At the r²SCAN level, UReB₃ (P6₃/mmc) (biaxial ε_∥ = +1.2%, (0001) plane) shows a strain normal to the (0001) plane of -0.575 %.
According to r²SCAN, Na₂ScSbTe₄ (P2/m) has a bulk modulus of 33 GPa.
According to r²SCAN, TaVMo (Imma) (sheared by +3.6% between the [010] and [001] axes) has a mean distance to the nearest neighbour of 2.681 Å, a shortest distance from Mo to its first shell of neighbours of 2.531 Å and a longest distance from Mo to its first shell of neighbours of 2.596 Å.
According to PBEsol+U, LaGdNi₄Ga₂ (P-6m2) has a density of states within about 0.2 eV of the Fermi level of 0.636 states/eV per atom, a spin polarisation near the Fermi level of 4.32 % and a largest spin moment on one atom of 6.922 μB.
According to r²SCAN, Sc₃FeSn (Pm-3m) has a density of states within about 0.2 eV of the Fermi level of 0.690 states/eV per atom.
At the PBEsol level, Pd₃NiAu₂ (P4/mmm) shows a density of 14.55 g/cm³, a mean distance to the nearest neighbour of 2.673 Å, a lattice constant a of 2.797 Å, a lattice constant c of 11.26 Å and a mean distance from the Au site to its 8 nearest neighbours of 2.805 Å.
According to PBEsol, Ti₆Fe₇ (R-3m) has a density of states within about 0.4 eV of the Fermi level of 1.156 states/eV per atom, a spin polarisation near the Fermi level of 1.50 % and a largest spin moment on one atom of 1.132 μB.
According to PBEsol, Ag3CuSe2 (R32) (-0.5% biaxial strain in the (11-20) plane) has a volume of 20 Å³ per atom.
At the r²SCAN level, Cu2Sn2P3Sb (C2) shows a theoretical band gap of 0.0 eV.
According to r²SCAN, Pd4Co5 (I4/mmm) has a density of states within about 0.2 eV of the Fermi level of 0.747 states/eV per atom, a spin polarisation near the Fermi level of -68.07 % and a largest spin moment on one atom of 2.064 μB.
At the r²SCAN level, MgPb₃S₂SeTe (I4mm) shows a lattice constant a of 6.005 Å, a lattice constant c of 25.00 Å, a density of 6.755 g/cm³ and a mean distance to the nearest neighbour of 2.779 Å.
At the ωB97X level, Cs₂TaOBr₅ (I4mm) (external pressure of 6 GPa) shows a theoretical smallest direct gap of 7.454 eV.
At the r²SCAN level, anti-CdI2-type Ta₂C shows a bulk modulus of 273 GPa.
At the r²SCAN level, ScFeGe (I4/mmm) (opposite spins on successive (001) layers) (remark: doubtful: it relaxed to a cell whose proportions differ from the given one's by over 8%) shows a net magnetic moment of 0.0 μB per atom.
At the LDA level, GdSCl (P4/nmm) shows a largest spin moment on one atom of 6.886 μB.
According to rVV10, C₄H₅NO₄S (P-1) (biaxial ε_∥ = +1%, (100) plane) has a volume of 10 Å³ per atom. In the lab, unstrained C4H5NO4S (P-1) shows a volume of 10.29 Å³/atom (150 K, diffraction).
According to PET-OMat-S (machine-learned potential), La₂Pt₄Al₃Si (P-4m2) has a volume of 19 Å³ per atom.
According to PBEsol, Fe₇Cr₆ (R-3m) (biaxial ε_∥ = -1%, (0001) plane) has a density of states within about 0.4 eV of the Fermi level of 1.338 states/eV per atom, a spin polarisation near the Fermi level of 0.44 %, a largest spin moment on one atom of 0.726 μB, an energy relative to the unstrained cell of 3.791 meV/atom and a mean in-plane stress, positive in tension of -5.877 GPa.
According to HSE12s, Na₃LiSe₄ (Amm2) has a theoretical band gap of 2.3 eV.
At the TPSS level, WO3 (P4/nmm) (+1.5% shear strain between [001] and [100]) shows an energy relative to the unstrained cell of 0.590 meV/atom and a shear stress of 0.890 GPa.
At the AM05+SOC level, Ba₂MnNbO₆ (Fm-3m) (ferromagnetic) shows a density of states within about 0.4 eV of the Fermi level of 0.193 states/eV per atom, a largest spin moment on one atom of 3.583 μB and a largest orbital moment on one atom, in size of 0.014 μB.
At the PBEsol level, LaAlP₂O₆ (R-3m) (remark: doubtful) shows a hole mass (harmonic mean over directions) of 1.825 m_e.
At the MACE-MPA-0 (machine-learned potential) level, Mn2Fe3GaS8 (R-3m) shows a lowest optical phonon at the zone centre (negative if imaginary) of 82.61 cm⁻¹.
At the PET-OMat-S (machine-learned potential) level, TaCu2Al (P4/mmm) shows a bulk modulus of 151 GPa.
At the optB88-vdW level, V₃Pb (Cmcm) shows a volume of 17 Å³ per atom. When V3Pb (Pm-3n) is measured, the volume is 15.04 Å³/atom (diffraction).
At the r²SCAN level, SnTi₃C₂Se₂ (P3m1) (external pressure of 4 GPa) shows a volume of 15 Å³ per atom.
According to LDA, ZrW₂SeS₅ (Cm) (using the ZrHf₂SeS₅ cell parameters) has a density of states within about 0.2 eV of the Fermi level of 0.737 states/eV per atom.
According to PBEsol, Mg₂Hg₂S₃Se (R3m) (remark: doubtful: the gap is so narrow that the bands may be inverted) has a mean electron effective mass of 0.06 electron masses.
At the r²SCAN level, Zr₂PtNiSi₄ (Pm) shows a density of states within about 0.4 eV of the Fermi level of 0.476 states/eV per atom.
At the r²SCAN level, Cr₃Fe₃Ga₂ (Pmmm) (remark: doubtful) shows a density of states within about 0.2 eV of the Fermi level of 0.581 states/eV per atom, a spin polarisation near the Fermi level of -33.51 % and a largest spin moment on one atom of 2.589 μB.
At the PET-OMat-S (machine-learned potential) level, PtIr₅Al₆ (Cmmm) shows a formation energy of -0.9 eV per atom.
According to HLE16, InAl₄PSb₄ (R3m) (remark: doubtful: the gap is so narrow that the bands may be inverted) has a hole mass (harmonic mean over directions) of 0.168 m_e.